First-principles data

Ti4AlC3 (space group P63/mmc), hafnium dopant on a titanium site (Hf_Ti) (3-fold site), 4.17% Hf by r2SCAN → unit-cell edge length a 3.083 angstrom, unit-cell parameter c 23.61 angstrom, mean dopant-site bond length (CN = 3) 2.179 angstrom, relative change in volume per atom 0.811 %
Hf2Pt2InSb (space group I-42d) by r2SCAN → unit-cell edge length a 6.342 angstrom, unit-cell parameter c 12.73 angstrom, ρ_calc 12.76 g cm⁻³, mean nearest-neighbour (NN) spacing 2.738 angstrom, shortest interatomic distance 2.730 angstrom
SrP3 (space group C2/m), lead dopant on a phosphorus site (Pb_P) (site 4 of 4), 1 in 24 by r2SCAN → unit-cell edge length a 11.70 angstrom, lattice parameter b 7.461 angstrom, unit-cell parameter c 8.676 angstrom, mean dopant-site bond length (CN = 2) 2.644 angstrom, relative change in volume per atom 2.346 %
La6GeSe5 (space group C2/m), iodine dopant on a selenium site (I_Se) (site 3 of 3), 1 in 15 by r2SCAN → unit-cell edge length a 7.540 angstrom, lattice parameter b 13.09 angstrom, unit-cell parameter c 7.568 angstrom, mean dopant-site bond length (CN = 6) 3.254 angstrom, relative change in volume per atom 1.105 %
ordered Ge0.5Si2.5C (space group P3m1), nitrogen dopant on a carbon site (N_C) (next to 4 Si), 1 in 8 by r2SCAN → unit-cell edge length a 3.443 angstrom, unit-cell parameter c 11.77 angstrom, mean dopant-site bond length (CN = 4) 2.052 angstrom, relative change in volume per atom 0.343 %
FeSeO3F (space group P21/c) by r2SCAN (remark: not the ground state) → unit-cell edge length a 5.019 angstrom, lattice parameter b 5.150 angstrom, unit-cell parameter c 12.42 angstrom [experiment: a = 4.956 Å (single crystal, 293 K, single-crystal diffraction, on the paper's own axes)]
Hf6In2S (space group Fm-3m), zinc dopant on an indium site (Zn_In), 1 in 8 by r2SCAN → unit-cell edge length a 9.164 angstrom, mean dopant-site bond length (CN = 12) 3.202 angstrom, relative change in volume per atom -0.500 %
CoPdNi2 (space group P4/mmm) by r2SCAN → unit-cell edge length a 2.585 angstrom, unit-cell parameter c 7.038 angstrom
ilmenite cadmium metastannate, fluorine dopant on an oxygen site (F_O), 1 in 24 by r2SCAN → unit-cell edge length a 5.507 angstrom, unit-cell parameter c 15.09 angstrom, mean dopant-site bond length (CN = 3) 2.282 angstrom, relative change in volume per atom 1.537 %
Rh3Sn (space group P63/mmc) by r2SCAN → unit-cell edge length a 5.593 angstrom, unit-cell parameter c 4.463 angstrom, ρ_calc 11.74 g cm⁻³, mean nearest-neighbour (NN) spacing 2.744 angstrom, shortest interatomic distance 2.733 angstrom
KNaLaNbO5 (space group P4/nmm) by HSE06 → unit-cell edge length a 5.791 angstrom, unit-cell parameter c 8.306 angstrom, ρ_calc 4.458 g cm⁻³, mean nearest-neighbour (NN) spacing 2.129 angstrom, shortest interatomic distance 1.825 angstrom [experiment: a = 5.814, c = 8.28 Å (diffraction)]
2H-TaSe2 (space group P63/mmc), Sb substituting for Se, 6.25% Sb by r2SCAN+D3(BJ) → unit-cell edge length a 3.439 angstrom, unit-cell parameter c 13.15 angstrom, mean dopant-site bond length (CN = 3) 2.865 angstrom, relative change in volume per atom 0.861 %
SrMg2Au (space group Cmcm), lanthanum dopant on a strontium site (La_Sr), 1 in 8 by r2SCAN → unit-cell edge length a 4.427 angstrom, lattice parameter b 11.24 angstrom, unit-cell parameter c 8.350 angstrom, mean dopant-site bond length (CN = 13) 3.511 angstrom, relative change in volume per atom -1.071 %
Ba5Ta4O15 (space group P-3m1), Re substituting for Ta (3-fold site), 1 in 4 by r2SCAN → unit-cell edge length a 5.792 angstrom, unit-cell parameter c 11.77 angstrom, mean dopant-site bond length (CN = 3) 1.851 angstrom, relative change in volume per atom -0.969 %
Ag2GeSTe2 (space group Cm) by r2SCAN → unit-cell edge length a 7.402 angstrom, lattice parameter b 13.21 angstrom, unit-cell parameter c 6.862 angstrom
ordered In0.5Ga0.5P (space group P-4m2), tellurium dopant on a phosphorus site (Te_P) (next to 4 In), 1 in 12 by r2SCAN → unit-cell edge length a 4.049 angstrom, unit-cell parameter c 17.33 angstrom, mean dopant-site bond length (CN = 4) 2.855 angstrom